DFT results

When PtCo2Al6 (P4/mmm) is calculated with LAK, the DOS within ~0.2 eV of EF is 0.441 states/eV per atom.

We ran DFT (r2SCAN) on cubic TaCo2 (Fd-3m) and found that its DOS within ~0.2 eV of EF is 0.794 states/eV per atom, its spin polarisation in the vicinity of the Fermi level is 18.40 % and its max. atomic spin moment ms is 1.392 Bohr magnetons.

We ran PW91 on rutile-type palladium(II) fluoride (P42/mnm) and found that its DOS within ~0.2 eV of EF is 0.781 states/eV per atom.

When VMnB2 (Amm2) is calculated with DFT (PBE), the DOS within ~0.2 eV of EF is 0.604 states/eV per atom, the average vF is 2.849 10⁵ m/s, the spin polarisation in the vicinity of the Fermi level is 35.13 % and the max. atomic spin moment ms is 1.690 Bohr magnetons.

We ran DFT (PBE) on Ru3HgC (Pm-3m) and found that its DOS within ~0.2 eV of EF is 1.279 states/eV per atom.

We ran DFT-LDA on hexagonal mercurous fluoride (P63mc) and found that its DOS within ~0.2 eV of EF is 0.296 states/eV per atom and its average vF is 6.820 10⁵ m/s.

When tetragonal Mn2Fe2PtNi5 (P4mm) is calculated with RPBE, the DOS within ~0.2 eV of EF is 0.981 states/eV per atom, the spin polarisation in the vicinity of the Fermi level is -47.53 % and the max. atomic spin moment ms is 3.468 Bohr magnetons.

We ran rev-vdW-DF2 on hexagonal WPF (P-6m2) and found that its DOS within ~0.2 eV of EF is 0.914 states/eV per atom.

When SrAl2NbO6 (P-3m1) is calculated with DFT (PBE), the DOS within ~0.2 eV of EF is 0.494 states/eV per atom.

We ran DFT (PBEsol) on orthorhombic Hg2SnSe2Te (Imm2) and found that its DOS within ~0.2 eV of EF is 0.297 states/eV per atom.

When NiAs-type MoN (P63/mmc) (+2.25% shear strain between [1-100] and [11-20]) is calculated with DFT-LDA, the DOS within ~0.2 eV of EF is 0.468 states/eV per atom and the average vF is 7.048 10⁵ m/s.

We ran DFT (PBE) on rhombohedral Ti2CN (R-3m) (+3% uniaxial deformation along [1-100]) and found that its DOS within ~0.2 eV of EF is 0.344 states/eV per atom, its average vF is 5.774 10⁵ m/s, its strain energy per atom is 11.68 meV per atom and its σ (uniaxial, tension positive) is 12.94 GPa.

When orthorhombic ordered Sn0.5Ge0.5 (Pmm2) (-2% uniaxial deformation along [010]) is calculated with DFT (PBE) (remark: doubtful), the DOS within ~0.2 eV of EF is 0.097 states/eV per atom.

We ran DFT (PBE) on CuO (P42/mmc) (at 8 GPa) and found that its DOS within ~0.2 eV of EF is 0.556 states/eV per atom and its average vF is 2.996 10⁵ m/s.

We ran DFT (PBEsol) on trigonal TaSi2C3 (P3m1) and found that its DOS within ~0.2 eV of EF is 0.398 states/eV per atom.

When hexagonal TaMoCo6 (P-6m2) is calculated with DFT-LDA, the DOS within ~0.2 eV of EF is 0.988 states/eV per atom.

In the lab, Co2B (I4/mcm) shows an ordered moment of 0.764 μB (for Co, saturation magnetization). We ran DFT (PBEsol) on tetragonal dicobalt boride (I4/mcm) and found that its DOS within ~0.2 eV of EF is 1.053 states/eV per atom, its spin polarisation in the vicinity of the Fermi level is -48.42 % and its max. atomic spin moment ms is 0.848 Bohr magnetons.

We ran DFT (r2SCAN) on hexagonal nickel(II) sulfide (P63/mmc) (with the lattice vectors of NiSe) (remark: doubtful) and found that its DOS within ~0.2 eV of EF is 0.801 states/eV per atom.

We ran DFT (PBEsol) on cubic PrPt4In (F-43m) and found that its DOS within ~0.2 eV of EF is 1.718 states/eV per atom, its spin polarisation in the vicinity of the Fermi level is 71.60 % and its max. atomic spin moment ms is 1.827 Bohr magnetons.

We ran WC on cubic germanium dioxide (Fm-3m) (remark: doubtful) and found that its DOS within ~0.2 eV of EF is 0.047 states/eV per atom.

When tetragonal CaNi2As2 (I4/mmm) (with the lattice vectors of EuNi2As2) is calculated with DFT (PBE), the DOS within ~0.2 eV of EF is 0.536 states/eV per atom.

We ran DFT (r2SCAN) on Nb2CS MAX phase (P63/mmc) (remark: doubtful) and found that its DOS within ~0.2 eV of EF is 0.420 states/eV per atom.

When rhombohedral IrPt (R-3m) is calculated with vdW-DF-C09, the DOS within ~0.2 eV of EF is 1.331 states/eV per atom and the average vF is 4.851 10⁵ m/s.

We ran DFT (PBE) on orthorhombic Co3Ag (Pmmm) (+3% biaxial strain in (001), no Poisson relaxation) and found that its DOS within ~0.2 eV of EF is 1.091 states/eV per atom, its average vF is 2.822 10⁵ m/s, its spin polarisation in the vicinity of the Fermi level is -71.05 % and its max. atomic spin moment ms is 1.765 Bohr magnetons.

We ran GFN1-xTB (tight binding) on NbPtSe4 (P2/m) (at 2 GPa) and found that its DOS within ~0.2 eV of EF is 1.069 states/eV per atom.

When orthorhombic PVTe4 (Cmmm) (pressurized to 0.5 GPa) is calculated with DFT (PBE), the DOS within ~0.2 eV of EF is 0.827 states/eV per atom, the spin polarisation in the vicinity of the Fermi level is 36.05 % and the max. atomic spin moment ms is 1.382 Bohr magnetons.

We ran PBE+D3(BJ) on ZrTe2 (P-3m1) (-1% biaxial strain in the (0001) plane) and found that its DOS within ~0.2 eV of EF is 0.349 states/eV per atom, its average vF is 5.678 10⁵ m/s, its strain energy per atom is 1.795 meV per atom and its mean in-plane stress (negative in compression) is -0.898 GPa.

When stannite CFTS (+3% uniaxial deformation along [110]) is calculated with DFT-LDA, the DOS within ~0.2 eV of EF is 0.449 states/eV per atom, the spin polarisation in the vicinity of the Fermi level is -35.72 %, the max. atomic spin moment ms is 2.801 Bohr magnetons, the strain energy per atom is 3.548 meV per atom and the σ (uniaxial, tension positive) is 2.038 GPa.

We ran r2SCAN+rVV10 on LuNbO2Se2 (P-4m2) (at 8 GPa) and found that its DOS within ~0.2 eV of EF is 0.227 states/eV per atom.

We ran DFT (PBE) on 1T-iridium ditelluride and found that its DOS within ~0.2 eV of EF is 0.590 states/eV per atom and its average vF is 5.787 10⁵ m/s.

When hexagonal GdZn2 (P6/mmm) (pressurized to 3 GPa) is calculated with DFT (r2SCAN) (remark: doubtful), the DOS within ~0.2 eV of EF is 0.605 states/eV per atom.

We ran DFT (PBEsol) on orthorhombic Cu2In3Sn (Amm2) (pressurized to 4.5 GPa) and found that its DOS within ~0.2 eV of EF is 0.361 states/eV per atom.